DFT results

Task: estimate the PBEsol result for a neutral H vacancy in KPO2H2 (C2/c) (24-atom cell) (remark: doubtful: the result may have an error that comes from the set-up or the analysis).
Answer: largest single-site spin moment (m_max) 0.128 Bohr magnetons

Task: estimate the PBEsol result for a La dopant on a Ba site (6-fold site) in Ba₄HfO₆ (#167) (1 in 16).
Answer: largest single-site spin moment (m_max) 0.036 Bohr magnetons

Task: estimate the r2SCAN result for MgVO2 (C2/m).
Answer: largest single-site spin moment (m_max) 2.278 Bohr magnetons

Task: estimate the HISS result for Rb₄IrO₄ (#87) (remark: not the ground state).
Answer: largest single-site spin moment (m_max) 1.540 Bohr magnetons

Task: estimate the HSE06 result for an isolated sheet of NiV₂F₁₂ (#2) (1 layer).
Answer: largest single-site spin moment (m_max) 1.795 Bohr magnetons

Task: estimate the vdW-DF2 result for CaCoS₂O₈ (#12).
Answer: largest single-site spin moment (m_max) 2.628 Bohr magnetons

In the lab, FeF2 (rutile, P42/mnm) shows an ordered moment of 3.93 μB (single crystal, for Fe, high-energy nonresonant magnetic x-ray diffraction).
Task: estimate the HSE06 result for FeF2 (Pbcn) (remark: not the ground state).
Answer: largest single-site spin moment (m_max) 3.627 Bohr magnetons

Q: What does BEEF-vdW give for the (001) surface of ferberite (FeWO₄) (#13) (7.4 Å film)?
A: The largest single-site spin moment (m_max) is 3.597 Bohr magnetons.

Task: estimate the r2SCAN result for a Bi dopant on a Se site in SrLaAsSe (#160) (1 in 7).
Answer: largest single-site spin moment (m_max) 0.237 Bohr magnetons

Q: What does r2SCAN give for Eu₂CoS₂Te₂O₁₄ (#2) (remark: doubtful)?
A: The largest single-site spin moment (m_max) is 6.242 Bohr magnetons.

Q: What does r2SCAN give for a neutral O vacancy (6-fold site) in Ba2Sc2O5 (Ima2) (36-atom cell)?
A: The largest single-site spin moment (m_max) is 0.036 Bohr magnetons.

Task: estimate the HSE06 result for the (010) surface of MnZnF4 (P21/c) (4.8 Å film) (remark: not the ground state).
Answer: largest single-site spin moment (m_max) 4.632 Bohr magnetons

Q: What does PBEsol give for a substitutional Ti impurity in Li (#71) (1 in 48) (remark: doubtful)?
A: The largest single-site spin moment (m_max) is 2.010 Bohr magnetons.

Task: estimate the r2SCAN+rVV10 result for a Nb dopant on an Al site (6-fold site) in theta-Al₂O₃ (1 in 12) (remark: doubtful: differences from other cells or methods may come from unequal k-meshes, smearings or other settings).
Answer: largest single-site spin moment (m_max) 1.105 Bohr magnetons

Task: estimate the HSE03 result for the (101̄0) surface of Sn₂NiF₆ (#147) (20.3 Å film).
Answer: largest single-site spin moment (m_max) 1.800 Bohr magnetons

Q: What does r2SCAN+D3(BJ) give for a Bi dopant on a Zn site (site 2 of 3) in Zn₃Mo₂O₉ (#11) (1 in 6) (remark: doubtful: differences from other cells or methods may come from unequal k-meshes, smearings or other settings)?
A: The largest single-site spin moment (m_max) is 0.168 Bohr magnetons.